Crystal  Space group  System  Functional  Remark  Result
(210)-oriented ordered Mg0.5Zn0.5Ag surface  Fm-3m  -  r²SCAN+rVV10  -  surface energy per unit area 1.32 J/m2
La2BaO4  Fd-3m  -  HSE  -  calculated minimum direct band gap 4.86 eV; crystal density 5.56 g/cm³; energy relative to the most stable decomposition products -2 meV per atom
RuYSi  Pnma  -  r²SCAN  -  atomic volume 17.9 Å³ per atom
InSc2N  P63/mmc  interstitial Li  r²SCAN  -  E_bind (single Li interstitial) -1.18 eV; intercalation voltage for one added Li atom -1.18 V; relaxation volume of one Li interstitial 10.9 Å3; ΔM_tot of the cell on adding one Li atom 0.00 μB
(110)-oriented Cu3Zr3O surface  Fd-3m  -  r²SCAN+rVV10  -  surface energy per unit area 1.98 J/m2
Zr8PtGe7O32  C2  -  r²SCAN  -  calculated band gap 2.09 eV
MgY3O  Pm-3m  -  r²SCAN  -  elongation of the Wulff polyhedron 1; equilibrium morphology flatness 1; largest {hkl} Wulff area fraction 41 %; surface energy weighted by Wulff facet area fractions 1.122 J/m2; energy of formation for a particle 5 nanometres in size -1.109 eV atom⁻¹; equilibrium crystal shape (ECS) sphericity Ψ 0.96
(100)-oriented GaSiO3 surface  C2/c  against: Si  HSE06, as a correction to r²SCAN+rVV10  -  HSE06 ionization potential 6.02 eV; electron affinity χ calculated with HSE06 1.79 eV
Ga6Sr5O14  P21/c  -  an estimate of Ce³⁺'s light (PBEsol ΔSCF and a learned potential's force constants)  -  estimated Stokes shift of the Ce³⁺ emission 0.66 eV; estimated FWHM of each of the two Ce³⁺ emission bands at 300 K 328 meV
Rh6HfY5  Immm  -  r²SCAN  -  net magnetic moment μ 0.00 μB/atom
OsYNaH6  F-43m  -  r²SCAN  -  shear modulus μ 48 GPa; E-modulus 119 GPa
(0001)-oriented Bi3AsTe6 surface  R3m  -  HSE06, as a correction to r²SCAN+rVV10  from the mean of two unlike faces  HSE06 ionization potential 4.79 eV; electron affinity χ calculated with HSE06 4.34 eV
Na12Co4NbO28C4P3  P1  -  r²SCAN+U  -  formation energy per atom -2.12 eV atom⁻¹
Hf2Mn3Ir  R-3m  -  r²SCAN  -  crystal density 12.40 g/cm³; energy relative to the most stable decomposition products -43 meV per atom; cohesive energy 5.41 eV atom⁻¹; density of states at the Fermi energy 0.72 per eV per atom
SnMgSb2  I-42d  -  r²SCAN+rVV10  -  calculated minimum direct band gap 0.80 eV; calculated Eg (with SOC) 0.62 eV
(121)-oriented GaCu2BSe4 surface  I-4  -  r²SCAN+rVV10  may be polar  surface energy per unit area 0.72 J/m2
Sc10Sb3Te3  P-62m  -  r²SCAN+rVV10  -  crystal density 5.50 g/cm³; energy relative to the most stable decomposition products 57 meV per atom; cohesive energy 4.58 eV atom⁻¹; density of states at the Fermi energy 0.50 per eV per atom
ordered Mg0.2Cd0.8Se  I-4  -  DD-r²SCANH with spin-orbit coupling  -  calculated band gap 2.28 eV
Li2C2O4  P21/c  -  GW (G0W0 from r²SCAN)  -  calculated band gap 7.21 eV
(01-12)-oriented PtNiF6 surface  R-3  -  r²SCAN+rVV10  -  ionization energy 8.46 eV
CuSn8Ge15O48  P1  -  r²SCAN  the magnetic order is undecided  net magnetic moment μ 0.04 μB/atom
(110)-oriented alpha-MgLiP surface  -  -  r²SCAN  -  ionization energy 4.82 eV
Li2CN2  I4/mmm  -  r²SCAN+rVV10  -  effective hole mass mh* along the direction of smallest mass 0.61 mₑ; hole effective mass in the heaviest direction 2.82 mₑ; magnitude of the exchange splitting of the valence band edge 0.00 eV; energy separation to the next band at the valence band maximum 0.00 eV
ordered Hf0.5Ti1.5P  I4mm  -  r²SCAN  -  elongation of the Wulff polyhedron 1.16; equilibrium morphology flatness 1; largest {hkl} Wulff area fraction 50.2 %; surface energy weighted by Wulff facet area fractions 2.02 J/m2; energy of formation for a particle 5 nanometres in size -0.915 eV atom⁻¹; equilibrium crystal shape (ECS) sphericity Ψ 0.95
V3NaO7  Pnma  -  r²SCANh  -  largest atom-resolved magnetic moment 0.68 μB; magnetic polarization J 0.00 T; magnetic energy difference ΔE = E_other − EFM (lowest-energy other order) -4 meV per magnetic atom
AgC6F5  Cmcm  -  HSE  -  calculated band gap 3.99 eV
ZrAg2F7  C2/c  -  r²SCAN+rVV10  -  shear modulus μ 21 GPa; E-modulus 57 GPa
Ni2Te4I  R-3m  -  r²SCAN+rVV10  -  atomic volume 24.4 Å³ per atom
(111)-oriented ordered In1.5Al0.5O3 surface  Ia-3  -  r²SCAN  -  E_vac − E_VBM (semilocal DFT) 6.72 eV; χ (semilocal DFT) 4.58 eV
NaBiS2  I41/amd  -  r²SCAN  -  net magnetic moment μ 0.00 μB/atom
Sr7W4O19  C2/m  Nb on W's site  r²SCAN, against HSE06's band edges  -  donor depth below Ec 2.95 eV; acceptor ionisation energy (EA − EV) 1.25 eV; energy separation between the deepest defect level and the nearest band edge 1.25 eV
Ga2Cu2SeS3  C2  -  an optimally tuned hybrid (PBE-based)  -  tuned fraction of short-range exact exchange 25.4 %; Wannier spread Ω of the orbital used for tuning 3.74 Å²